Simulation summary

Crystal, Symmetry, Case, measured, Functional, Remark, Result
N2OTaY, "Pmc21, no. 26", -, -, DFT-PBEsol, without LO-TO splitting, ω_max(Γ) 917 cm-1
I3K2Rb, "P-3m1, no. 164", -, -, PET-OMat-S (machine-learned potential), -, incompressibility 10 GPa
O2TeY2, "I4/mmm, no. 139", biaxially strained by -0.8% in the (110) plane, -, HSE06+BSE, -, Eb (lowest direct exciton) 0.408 eV; spectral position of the lowest-energy bright exciton 2.667 eV; RI at 589 nm (incl. excitons) 2.984
AsNbP, "C2/m, no. 12", under +1.2% shear between [001] and [010], -, DFT-r2SCAN, -, E_strained − E_unstrained 0.819 meV atom⁻¹; shear stress σs 1.272 GPa
Ba2MnO6Te, "Fm-3m, no. 225", biaxially strained by +1.5% in the (001) plane, "unstrained Ba2MnO6Te (Fm-3m): ordered moment 4.34 μB (for Mn, 2.1 K, neutron powder diffraction)", TM, not the ground state, maximum site-projected spin moment 4.447 μ_B
AgBS2, "I-42d, no. 122", biaxially strained by -3% in the (001) plane, -, DFT-r2SCAN, -, "E_strained − E_unstrained 10.76 meV atom⁻¹; average in-plane normal stress (+ tensile, − compressive) -3.626 GPa"
LuO6Sc3, "R3, no. 146", -, -, DD-r²SCANH, -, theoretical direct band gap 7.275 eV
Sc2S3, C2/m, -, -, DFT-r2SCAN, -, lowest optical phonon frequency at Γ (imaginary shown as negative) 128.6 cm-1
YZrPt4Al2, P-6m2, -, -, PET-OMat-S (machine-learned potential), without LO-TO splitting, ω_max(Γ) 305 cm-1
LaCu, Pnma, -, -, DFT-PBEsol, -, ΘD (elastic) 167.8 K
AuLa2, "P-3m1, no. 164", -, -, DFT-HSE06, -, theoretical electronic band gap 0.00 eV
eta-AuSn4, "Ccce, no. 68", [100] axis strained uniaxially by +3%, -, r²SCAN+rVV10, -, DOS within ~0.2 eV of EF 0.428 states/eV per atom
CuPt3Y2, "R-3m, no. 166", -, -, DFT-PBEsol, -, mass per unit volume 12.97 g/cc; mean nearest-neighbour distance 2.734 Å; length of lattice vector a 5.436 Å; c-axis lattice parameter 12.41 Å; avg. NN distance at the Pt site (6 neighbors) 2.677 Å
Cl2GaI, "C2/m, no. 12", 1.5 GPa, -, r²SCAN+D3(BJ), without LO-TO splitting, ω_max(Γ) 420 cm-1
Ba2BeN2, "I4/mmm, no. 139", "uniaxial [100] strain of +1.5%, laterally clamped", -, PBEsol+D3(BJ), doubtful, ⟨ε∞⟩ 6.798; static refractive index n(0) averaged over directions 2.607
ordered Mg0.75Hg0.25Te, "P-43m, no. 215", [001] axis strained uniaxially by -1.5%, -, DFT-r2SCAN, -, average volume per atom 34.1 Å³/atom
Ba4BiBrTe2, "I4/mmm, no. 139", -, -, HSEsol, -, theoretical direct band gap 0.942 eV; orientationally averaged effective hole mass (harmonic average) 0.325 m0
Fe6SnPb5, Imm2, -, -, SevenNet-l3i5 (machine-learned potential), -, average volume per atom 19.9 Å³/atom
Na2HgSnSe2S2, C2, -, -, DD-RSH-CAM, -, theoretical electronic band gap 2.90 eV
InO4W, "Cmmm, no. 65", -, -, DFT-r2SCAN, -, length of lattice vector a 6.769 Å; b lattice parameter 6.997 Å; c-axis lattice parameter 3.050 Å; mass per unit volume 8.337 g/cc; mean nearest-neighbour distance 1.979 Å; min. In–1NN distance 2.134 Å
W2V2CN3, Pm, on the lattice of Nb2V2CN3, -, DFT-PBEsol, -, DOS within ~0.2 eV of EF 0.520 states/eV per atom
Hf2Na2O5, "C2/m, no. 12", -, -, DFT-r2SCAN, -, min. O–1NN distance 1.875 Å; maximum distance from O to its first-shell neighbors 2.617 Å
In3NAsSb, P3m1, +1% uniaxial strain along [1-100], -, DFT-PBEsol, doubtful, "intraband plasma frequency ωp (isotropic average) 2.085 eV; product of resistivity and electron mean free path, averaged over directions 64.80 10⁻¹⁶ Ω m²"
ZrCu2Ga, Fm-3m, -2.25% uniaxial strain along [111], -, HISS+SOC, -, average volume per atom 14.7 Å³/atom
Cs2F6PbZn, "Fm-3m, no. 225", -, -, DFT-r2SCAN, -, static dielectric constant ε0 11.3
As3GaIn3Sb, "Amm2, no. 38", biaxially strained by +3.6% in the (100) plane, -, DFT-PBEsol, -, lowest optical phonon frequency at Γ (imaginary shown as negative) 43.46 cm-1
Ag2AsCl6K, "R-3, no. 148", -, -, DFT-r2SCAN, -, lowest optical phonon frequency at Γ (imaginary shown as negative) 31.47 cm-1; ⟨ε∞⟩ 3.285; static refractive index n(0) averaged over directions 1.812; birefringence Δn (ne − no) -0.292
SrMn2Bi2, P-3m1, -, -, WC, not the ground state, DOS within ~0.2 eV of EF 0.830 states/eV per atom; electron spin polarization in an energy window around EF -58.68 %; maximum site-projected spin moment 4.292 μ_B
WCl6, R-3, at 4 GPa, -, HSE06+D3, -, theoretical direct band gap 2.371 eV
Al5CuTi2, "P4/mmm, no. 123", -, -, DFT (LDA), -, ΔEf -0.28 eV per atom
AgPdCuSn, I-4m2, -, -, r²SCAN+SOC, -, average volume per atom 16.2 Å³/atom
TiTa3, P4/nmm, on the lattice of TiV3, -, DFT-PBEsol, -, theoretical electronic band gap 0.00 eV